Simulation summary

crystal	space group	case	experiment	functional	remark	volume [Å³ per atom]
SrCu2O2	No. 141	under biaxial strain of +2% in the (001) plane	-	rigid-ion Morse (force field)	doubtful: it relaxed to a cell whose proportions differ from the given one's by over 8%	14.1
NaYIn2I6	No. 146	-	-	SevenNet-l3i5 (machine-learned potential)	-	45.6
SrAgZn	No. 189	-	-	r²SCAN+SOC	-	24.7
Zr2SiC	P63/mmc	-	-	MACE-MPA-0 (machine-learned potential)	-	16.2
ZrTi7Au2Ag2	No. 107	-	-	EAM (force field)	doubtful: it relaxed to a cell whose proportions differ from the given one's by over 8%	18.4
SiH3Cl	Cmc21	at 1 GPa	-	HSE06+D3	-	14.9
NaYSn2O6	P4/mmm	-	-	r²SCAN+rVV10	-	12.7
C11H17NO3	No. 1	uniaxially strained by +0.75% along [001]	unstrained C11H17NO3 (P1): volume = 8.79 Å³/atom (150 K, diffraction)	rVV10	-	8.3
Pt2CoNiAl6	No. 6	-	-	PET-OMat-S (machine-learned potential)	-	15.1
Sr3SnSe	No. 221	-	-	optB88-vdW	-	38.6
Na2ZnBr2I2	P1	-	-	GGA-PBEsol	-	36.2
Ti2TaNbNi2Al10	No. 139	-	-	GAM	-	15.1